First-principles data

HSE06 gives Janus SnSeS [P3m1] a calculated band gap of 1.62 eV. Measurements on SnSeS (alloy, P-3m1) find a band gap of 1.59 eV (nanostructure, diffuse reflectance). r2SCAN gives Cd$_4$PdS$_4$ [P-43m, No. 215] a calculated band gap of 0.00 eV.